Calculated properties

In experiments on WS2 (R3m), the electron affinity is 3.62 eV (film, 1 layer, inverse photoemission with UPS).
Task: estimate the PBE+D3(BJ) result for an isolated sheet of WS2 (space group P63/mmc) (5L).
Answer: EA 4.04 eV

Task: estimate the GGA-PBEsol result for a thin (110)-oriented layer of AlP (roughly 10 Å in thickness, outermost P sites occupied by Sb).
Answer: E_vac − EF 4.38 eV

Task: estimate the PBE+D3(BJ) result for Cl substituting for Se (site 2 of 3) in W2SSe3 (space group C2/m) (16.7% Cl) (remark: doubtful).
Answer: net spin magnetization integrated over the cell 0.085 Bohr magnetons and largest on-site spin moment 0.041 Bohr magnetons

Task: estimate the DFT-LDA result for a neutral Al monovacancy in MoAl12 (space group Im-3) (supercell of 26 atoms, under molybdenum-rich conditions) (remark: doubtful: it includes the strain energy of another functional's geometry).
Answer: ΔEf 1.71 eV

Task: estimate the DFT-LDA result for the (11-20) surface of Sr2H3I (space group P-3m1) (8.5 Å film).
Answer: EA 1.73 eV

Q: What does GGA-PBEsol give for YSc4Ga2N7 (space group Cm)?
A: The orientationally averaged effective hole mass (harmonic average) is 0.660 m₀.

Q: What does DFT-LDA give for HfTiSn2S8 (space group C2/m)?
A: The volume is 21.5 Å^3/atom.

Q: What does GGA-PBE give for B on the Ge site (site 2 of 2) in GeO2 (space group Cmmm) (doped with 12.5% boron and biaxially strained by +0.75% in the (110) plane)?
A: The lattice parameter a is 6.354 Å, the b lattice parameter is 6.397 Å, the unit-cell edge length c is 2.928 Å, the mean dopant–neighbour distance over the 6 closest atoms is 2.025 Å and the change in average atomic volume is 0.328 %.

Q: What does GGA-PBE give for As substituting for S (next to 3 Hf) in HfZrS2Se2 (space group P3m1) (under +2.4% of biaxial strain in the (0001) plane, 1 in 8) (remark: doubtful)?
A: The net spin magnetization integrated over the cell is 0.190 Bohr magnetons and the largest on-site spin moment is 0.074 Bohr magnetons.

Task: estimate the GGA-PBEsol result for a (11-20) slab of Al3InAsSb3 (space group R3m) (17.3-Å-thick slab).
Answer: EA 4.26 eV

Q: What does vdW-DF-C09 give for an isolated sheet of SnGeS2Se2 (space group Pm) (2L) (remark: doubtful)?
A: The EA is 5.58 eV.

Q: What does r2SCAN meta-GGA give for Hf on the La site in LaN3O6 (space group R3m) (on 1 of 5 sublattice sites)?
A: The net spin magnetization integrated over the cell is 1 Bohr magnetons and the largest on-site spin moment is 0.055 Bohr magnetons.